| crystal | symmetry | system | method | remark | result | measured |
|---|---|---|---|---|---|---|
| Fe2BaB2O7 | #155 | - | PBEsol | not the ground state | lattice constant a 5.137 Å; lattice constant c 25.40 Å | - |
| Ni2Ge3O8 | C2/m | (110) surface, 9.8 Å film | r2SCAN | - | net moment 0.31 μB/atom | - |
| Mg2TiPd9 | P4/mmm | neutral Pd vacancy (site 2 of 4), 48-atom cell, from the pure elements | r2SCAN | - | defect formation energy 1.39 eV | - |
| LaSe2 | #71 | (100) slab, 6.4 Å film | r2SCAN | - | mean distance to the nearest neighbour 2.781 Å; distance between the film's outermost nuclei 4.730 Å; shortest distance between two atoms 2.302 Å | - |
| Ru7Hf4Ge6 | #229 | neutral Ru vacancy defect (12-fold site), 34-atom cell | PBEsol | - | density of states within about 0.4 eV of the Fermi level 0.576 states/eV per atom | - |
| Mo14WNb | #123 | neutral H interstitial, 32-atom cell | HSE03 | - | density of states within about 0.4 eV of the Fermi level 0.459 states/eV per atom | - |
| CdBaS2 | #62 | neutral Ba vacancy defect, 32-atom cell | PBEsol | - | mean outward shift of the defect site's first shell of neighbours 0.104 Å; largest shift of a host atom 0.401 Å | - |
| Pd2Sn4Sb | R-3m | (10-11) surface, 7.7 Å film | HSE06 | - | density of states within about 0.2 eV of the Fermi level 0.432 states/eV per atom | - |
| Pd5Rh | #123 | (101) slab, 10.6 Å film | r²SCAN+SOC | doubtful | density of states within about 0.2 eV of the Fermi level 1.935 states/eV per atom | - |
| scheelite VScO4 | - | In at the Sc position, 1 in 4 | OFR2 | - | computed widest gap near the Fermi level 2.388 eV; computed gap between filled and empty levels 2.388 eV | undoped VScO4 (I41/amd): optical gap = 3.49 eV (77 K, lowest band of the luminescence excitation spectrum) |
| ZrMnP | Pnma | (010) surface, 3.6 Å film | PBEsol | - | surface energy 2.52 J/m2 | - |
| CdTlSb | - | thin film exposing the (010) face, about 10 Å thick, with Hg for the outermost Tl | PBEsol | - | mean distance to the nearest neighbour 2.912 Å; height between the outermost atoms 7.685 Å; distance from a replaced site to the nearest atom of the rest of the film 3.010 Å | - |
| AuMnSe4 | #10 | Cd at the Mn position, 12.5% Cd | HSE06 | - | net spin moment of the cell 25.44 μB; largest spin moment on one atom 3.794 μB | - |
| In3Al4As4Sb3 | Cm | - | HSE06 | - | computed widest gap near the Fermi level 0.328 eV; computed gap between filled and empty levels 0.328 eV | - |
| RuPd3Si2Ge2 | Pm | - | optPBE-vdW | - | volume 15.6 Å³/atom | - |
| Mn4NbTi3 | #47 | vanadium at the Ti position (14-fold site), 1 in 12 | optB88-vdW | - | density of states within about 0.4 eV of the Fermi level 0.960 states/eV per atom | - |
| Ge2Si7C | Cm | - | MS0 | - | density of states within about 0.4 eV of the Fermi level 0.033 states/eV per atom | - |
| Rh3Si | I4/mcm | - | HSEsol | - | computed band gap 0.00 eV | - |
| Ba2N | #166 | (11-20) slab, 5.9 Å film | r2SCAN | - | work function 2.08 eV | - |
| GeSi5 | #186 | neutral Si-on-Ge antisite, 48-atom cell | B3PW91 | - | computed widest gap near the Fermi level 1.459 eV; computed gap between filled and empty levels 1.459 eV | - |
| SnNbSe4 | #12 | two-dimensional (2D) nanosheet, 2 layers | optB88-vdW | doubtful | work function 5.81 eV | - |
| langasite-type Ba3Fe3Si2TaO14 | - | - | HSE06 | not the ground state | lattice constant a 8.597 Å; lattice constant c 5.233 Å | a = 8.523, c = 5.235 Å (295 K, X-ray powder diffraction) |
| Mg2Sr3 | #123 | (110) slab, 11.8 Å film | r2SCAN | - | surface energy 0.48 J/m2 | - |
| AlCu2Ni | #139 | (100) slab, 3.5 Å film | vdW-DF2 | - | work function 4.67 eV | - |
| IrRh2NiAl4 | R-3m | (10-10) surface, 3.6 Å film | r2SCAN | - | work function 4.50 eV | - |
| In4Pt3 | #166 | neutral In-on-Pt antisite (next to 6 In and 2 Pt), 28-atom cell, In-rich | PET-MAD-S 1.6 (machine-learned potential) | - | defect formation energy -0.46 eV | - |
| ordered Mg0.8Zn0.2In | #123 | (101) slab, 9.4 Å film | HISS | - | work function 3.93 eV | - |
| RhIr2 | #71 | (001) slab, 12.1 Å film | LDA | - | density of states within about 0.2 eV of the Fermi level 1.407 states/eV per atom | - |
| RhCs2F4Cl2 | #139 | - | PBEsol | - | shear modulus (Hill average) 5.93 GPa; Young's modulus (Hill average) 15.07 GPa; elastic constant C11 36.08 GPa; elastic constant C12 8.83 GPa; elastic constant C13 3.89 GPa; elastic constant C33 10.86 GPa | - |
| La4PSe3 | #139 | - | PBEsol | - | volume 27.1 Å³/atom | - |
| Sr2AlGeP | P21/m | - | PBEsol | - | energy of formation -0.73 eV/atom | - |
| In2Ir | #225 | neutral Ir self-interstitial, 24-atom cell, Ir-rich | r2SCAN | - | defect formation energy -0.09 eV | - |